DFT results

Formula; Space group; System; Method; Remark; Result; experiment
Ga5Al3Se7S; #156; at 2 GPa; MACE-MPA-0+D3(BJ) (machine-learned potential); -; average volume per atom 23 Å^3/atom; -
fcc Co; -; -3% uniaxial strain along [001]; MGGAC; -; "density of states within about 0.2 eV of the Fermi energy 0.595 states/eV per atom; mean Fermi speed 5.411 10⁵ m/s; degree of spin polarisation around E_F -58.24 %; largest atomic spin magnetic moment 1.876 μ_B"; Co (cubic close-packed (fcc), nanocrystalline, Fm-3m): ordered moment 1.8 μB (film, 21.6 nm, for Co, 300 K, SQUID magnetometry)
potassium nickel hydride (K2NiH4); #139; -; r2SCAN meta-GGA; -; "ρ 2.615 g cm⁻³; mean NN distance 1.956 Å; unit cell dimension a 3.762 Å; lattice constant c 12.65 Å; mean first-shell distance at the H site 1.782 Å"; -
W-Co compound WCo5; #65; -; DFT (PBEsol); -; ΔH_f 0.0 eV atom⁻¹; -
C16H16N2Te4; #2; -; DFT-LDA; doubtful; harmonic average of the effective mass of holes over crystal directions 1.569 mₑ; -
Pt3Ni4; C2/m; -; PET-OMat-S (machine-learned potential); -; average volume per atom 13 Å^3/atom; -
B7N5P2; R3m; +0.75% biaxial strain in the (11-20) plane; r2SCAN meta-GGA; -; average volume per atom 8 Å^3/atom; -
PbSi7C2; #8; -; PET-OMat-S (machine-learned potential); -; lowest optical phonon frequency at Γ (imaginary shown as negative) 86.62 cm^-1; -